Computed values

* Mg$_{3}$MoO$_{6}$ (R3): r2SCAN calculated band gap 2.8 eV
* RbY$_{2}$CuS$_{4}$ (Cmcm): r2SCAN+rVV10 density 4.09 g/cm³, energy above competing phases -24 meV/atom, cohesive energy 5.17 eV/atom
* chalcopyrite LiInSe$_{2}$ (I-42d): a fit to the RPA's screening (on r2SCAN's bands) inverse range of the screening 1.15 Å⁻¹
* SrSn$_{3}$O$_{4}$ (P-62c): r2SCAN shear modulus 23 GPa, Young's modulus 59 GPa
* rhombohedral LaGaO$_{3}$ (R-3c): HSE06 calculated least direct gap 5.65 eV [experiment: LaGaO3 (Pnma): band gap 4.4 eV]
* Ru$_{3}$Ir$_{5}$ (I-4m2), (112) surface plane: r2SCAN surface energy 3.0 J/m2
* SrMg2Sb2 (P-3m1): r2SCAN+rVV10 density 4.20 g/cm³, energy above competing phases -121 meV/atom, cohesive energy 3.17 eV/atom [experiment: density 4.2 g/cm³ (Al2CaSi2 type, X-ray density)]
* Sc$_{4}$As$_{3}$Se (Cmmm), (010) surface plane: r2SCAN surface energy 0.7 J/m2
* HfCrAl$_{6}$ (P4/mmm): r2SCAN, from the Fermi surface mean plasma frequency 3.66 eV
* Rh3TmB (Pm-3m): r2SCAN formation energy -0.9 eV/atom
* MgNb$_{2}$O$_{6}$ (C2/m): r2SCAN magnetic moment 0.0 μB/atom
* ordered Ba$_{0.5}$Ca$_{0.5}$Hg (Fm-3m): r2SCAN volume 32 Å³/atom
* SbS$_{2}$ (C2/m), Sn$_{Sb}$: the study of a defect (r2SCAN+rVV10, against HSE06's band edges) defect's formation energy in mid-gap, under the growth that favours it 0.38 eV
* Mn4FeGe3 (P-6c2): r2SCAN magnetic moment 1.9 μB/atom [experiment: Mn0.8Fe0.2Ge0.6 (alloy, P63/mcm): saturation moment per atom 1.469 μB (saturation moment per metal atom)]
* MgHg2CdTe4 (I-42m), interstitial Na: a hydrogen-like model (on r2SCAN+rVV10's band mass) (remark: a hydrogen-like estimate) defect's donor level, below the conduction-band bottom 0.01 eV, defect's deepest level, from the nearer band edge 0.01 eV
* cation-ordered wurtzite Zn$_{3}$WN$_{4}$: LDA bulk modulus 176 GPa
* Pb$_{2}$AuI$_{7}$ (P-1): r2SCAN+rVV10, Reuss's bound at 300 K Reuss bulk modulus at 300 K by r2SCAN 13.2 GPa
* hexagonal FeInO$_{3}$, (10-10) surface plane: r2SCAN+U (remark: with the H2O split) adsorption energy of H2O on a metal or metalloid ion -1.38 eV, adsorption energy of H2O on a metal or metalloid ion less that of NH3 -0.17 eV
* Ca$_{3}$Ga$_{3}$TaSi$_{2}$O$_{14}$ (P321): r2SCAN+rVV10 volume 12 Å³/atom [experiment: volume 12.35 Å³/atom (diffraction)]
* HgCd$_{2}$ (I4/mmm): r2SCAN volume 23 Å³/atom
* FeAs3O9 (Cc): r2SCAN+U calculated least direct gap 3.08 eV, calculated band gap with spin-orbit coupling 3.03 eV
* K$_{2}$CuTaSe$_{4}$ (Fddd): r2SCAN formation energy -1.1 eV/atom
* Zr$_{9}$Re$_{4}$B (P6$_{3}$/mmc): r2SCAN volume 19 Å³/atom
* RbZnAs (P-6m2): r2SCAN+rVV10 calculated band gap 0.7 eV